Simulation summary

Q: What does HSE06 give for Cl replacing S (Cl_S) (site 1 of 2) in Cd5S3Se2 (Immm, no. 71) (sublattice concentration 1/9)?
A: The theoretical widest gap in the density of states around E_F is 0.716 eV and the theoretical energy of the lowest unoccupied state relative to the highest occupied state is 0.000 eV.

Q: What does HSE06 give for a neutral Ag-on-Cu antisite (Ag_Cu) in FrAg2CuSe2 (C2/m, no. 12) (supercell size: 24 atoms)?
A: The theoretical widest gap in the density of states around E_F is 2.667 eV and the theoretical energy of the lowest unoccupied state relative to the highest occupied state is 2.667 eV.

Q: What does PBEsol give for Gd replacing Ba (Gd_Ba) in cubic BaSnO3 (x_Gd = 7.14%)?
A: The theoretical widest gap in the density of states around E_F is 1.175 eV and the theoretical energy of the lowest unoccupied state relative to the highest occupied state is 0.000 eV.
When undoped BaSnO3 (cubic perovskite, Pm-3m) is measured, the band gap is 3.0 eV (indirect, approximate).

Task: estimate the HSE06 result for Sn replacing Bi (Sn_Bi) in Sr4PBiO (I4mm, no. 107) (sublattice concentration 1/5).
Answer: theoretical widest gap in the density of states around E_F 1.361 eV and theoretical energy of the lowest unoccupied state relative to the highest occupied state 0.000 eV

Q: What does HSE06 give for a neutral Al-on-In antisite (site 1 of 5) in In5AlPSb5 (P1) (36-atom cell)?
A: The theoretical widest gap in the density of states around E_F is 0.429 eV and the theoretical energy of the lowest unoccupied state relative to the highest occupied state is 0.429 eV.

Q: What does HSE06 give for Sr2SnO4 (Cmce, no. 64)?
A: The theoretical widest gap in the density of states around E_F is 4.616 eV and the theoretical energy of the lowest unoccupied state relative to the highest occupied state is 4.616 eV.
As measured, it has an optical gap of 4.6 eV (roughly, at an unstated temperature, by optical absorption).

Task: estimate the vdW-DF3-opt2 result for a neutral Se-on-Pb antisite (Se_Pb) (site 2 of 2) in Pb6SSe3Te2 (C2/m, no. 12) (supercell size: 36 atoms).
Answer: theoretical widest gap in the density of states around E_F 0.495 eV and theoretical energy of the lowest unoccupied state relative to the highest occupied state 0.495 eV

Q: What does HSE06 give for the neutral Pd vacancy (V_Pd) (next to 2 S and 2 Se) in Pd2SeS3 (P21, no. 4) (supercell size: 24 atoms)?
A: The theoretical widest gap in the density of states around E_F is 0.675 eV and the theoretical energy of the lowest unoccupied state relative to the highest occupied state is 0.000 eV.

Task: estimate the N12 result for a neutral N interstitial in Ga2Al3N5 (R3m) (40-atom cell).
Answer: theoretical widest gap in the density of states around E_F 0.889 eV and theoretical energy of the lowest unoccupied state relative to the highest occupied state 0.889 eV
Measurements on Ga2Al3N5 (alloy, P63mc) find a band gap of 5.0 eV (film, 10 K, band-edge photoluminescence peak).

Task: estimate the HSE06 result for SnSi5C6 (C222, no. 21).
Answer: theoretical widest gap in the density of states around E_F 2.283 eV and theoretical energy of the lowest unoccupied state relative to the highest occupied state 2.283 eV

Task: estimate the HSE06 result for the neutral F vacancy (V_F) (next to 2 Li and 1 Mn) in Li2MnF5 (C2/c, no. 15) (supercell size: 32 atoms).
Answer: theoretical widest gap in the density of states around E_F 2.752 eV, theoretical energy of the lowest unoccupied state relative to the highest occupied state 2.752 eV, total spin magnetic moment of the cell 1 μB and maximum atom-resolved spin moment 4.291 μB

Q: What does r2SCAN+rVV10 give for Na replacing Ba (Na_Ba) (site 2 of 2) in Ba2ZnO3 (C2/c, no. 15) (sublattice concentration 1/8)?
A: The theoretical widest gap in the density of states around E_F is 3.268 eV and the theoretical energy of the lowest unoccupied state relative to the highest occupied state is 0.000 eV.